DFT results

Formula  Symmetry  System  Functional  Result  expt.
Pr4Mn8GeSi3C4  Pmm2  (211) surface  r2SCAN meta-GGA  surface energy per unit area 1.34 J m⁻²  -
MgZn₂GaN₃  R3m  -  AFQMC on the volume (with the RPA's size correction and r2SCAN's curve)  volume from auxiliary-field quantum Monte Carlo 11.82 Å^3/atom; bulk modulus K calculated with AFQMC 157 GPa  -
cuprite (Cu₂O)  -  -  r2SCAN+rVV10  G 6.2 GPa; tensile modulus 18.3 GPa  shear modulus 10.35 GPa (cuprite), Young's modulus 30.12 GPa (cuprite, 293 K)
AcTiO3  Pnma  -  r2SCAN+U  formation energy from the elements -3.57 eV atom⁻¹  -
Sr3GaO2  Pmmn  -  r2SCAN meta-GGA  density 4.71 g/cm³; E_compound − E_competing phases 54 meV/atom; atomisation energy per atom 4.41 eV atom⁻¹; N(EF) 0.19 per eV per atom  -
Ba₂HfO₄  I4/mmm  -  r2SCAN meta-GGA  density 7.34 g/cm³; E_compound − E_competing phases -10 meV/atom; atomisation energy per atom 6.54 eV atom⁻¹  -
rhombohedral perovskite LaNiO₃  -  -  r2SCAN meta-GGA  V/N 11.3 Å^3/atom  volume 11.30 Å³/atom (diffraction)
luzonite Cu₃AsS₄  -  -  HSE06 hybrid DFT  computed direct band gap 0.85 eV; computed SOC-corrected band gap 0.70 eV  band gap 1.2 eV
FeBSe₃  Cc  -  r2SCAN+rVV10  largest atomic magnetic moment 2.71 μB; magnetic polarization J 0.00 T; ferromagnetic stabilization energy relative to the lowest competing magnetic order -104 meV per magnetic atom  -
ZnTa₂N₄  Pnma  -  r2SCAN meta-GGA  computed bandgap 1.16 eV  -
SrTiInSi₂  P2₁/m  -  r2SCAN meta-GGA  largest atomic magnetic moment 0.36 μB; magnetic polarization J 0.00 T; magnitude of the spin polarisation of the Fermi-level density of states 0.00 %; ferromagnetic stabilization energy relative to the lowest competing magnetic order -6 meV per magnetic atom  -
Hf2Co3Al  P-3m1  -  r2SCAN meta-GGA  G 95 GPa; tensile modulus 240 GPa  -